{"compound": "PdSe", "space_group": "P42/mmc", "method": "r2SCAN meta-GGA", "resistivity times mean free path along worst axis [×10⁻¹⁶ Ω m²]": 111}
{"compound": "Sr3Sc(BO3)3", "space_group": "R-3", "method": "r2SCAN meta-GGA", "hole mass (in the ab plane) [m_e]": 9.5, "hole mass (along c) [m_e]": 6.2}
{"compound": "RbFeS2", "space_group": "C2/c", "method": "r2SCAN meta-GGA", "mean spins with what they induce (Fe) [μB]": 4.12}
{"compound": "MgZrAu2", "space_group": "P4/mmm", "method": "r2SCAN meta-GGA", "resistivity times mean free path along worst axis [×10⁻¹⁶ Ω m²]": 14.2, "spin polarisation of current [%]": 2}
{"compound": "Ba4Te3", "space_group": "R-3m", "method": "r²SCAN+rVV10", "electrons per atom (filled shells, Ba 5p)": 6.0, "band centre from the Fermi level (filled shells, Ba 5p) [eV]": -14.78, "electrons per atom (filled shells, Te 5s)": 1.9, "band centre from the Fermi level (filled shells, Te 5s) [eV]": -11.49, "electrons per atom (filled shells, Te 5p)": 5.4, "band centre from the Fermi level (filled shells, Te 5p) [eV]": -3.20}
{"compound": "TaAcPbO6", "space_group": "P-31c", "method": "r2SCAN meta-GGA", "nearest neighbours (Ta–O) [Å]": 2.00, "nearest neighbours (Pb–O) [Å]": 2.17, "nearest neighbours (Ac–O) [Å]": 2.56}
{"compound": "AuAgRb2Cl6", "space_group": "I4/mmm", "method": "HSE06 hybrid DFT", "calculated band gap [eV]": 0.83}
{"compound": "SnHfF6", "space_group": "Fm-3m", "method": "r2SCAN meta-GGA", "gap slope with pressure [meV/GPa]": -104, "calculated gap slope with log volume [eV]": 5.66, "calculated least direct gap slope with log volume [eV]": 5.66, "hydrostatic bulk modulus [GPa]": 54.6}
{"compound": "RbLi2AcBr6", "space_group": "R-3", "method": "HSE06 hybrid DFT", "calculated band gap [eV]": 5.78}
{"compound": "RuCoLa2", "space_group": "P21/m", "method": "r2SCAN meta-GGA", "log moment slope with log volume": 0.68, "hydrostatic bulk modulus [GPa]": 42.9}
{"compound": "UFe6Ga6", "space_group": "Immm", "method": "r2SCAN meta-GGA", "magnetisation [T]": 0.72, "spin polarisation at Fermi level [%]": -13, "measured": "saturation moment per atom 0.9462 μB (5 K, magnetization along the easy a axis)"}
{"compound": "Sn2Ge2O7", "space_group": "P-1", "method": "r2SCAN meta-GGA", "electron effective mass [m_e]": 1.40}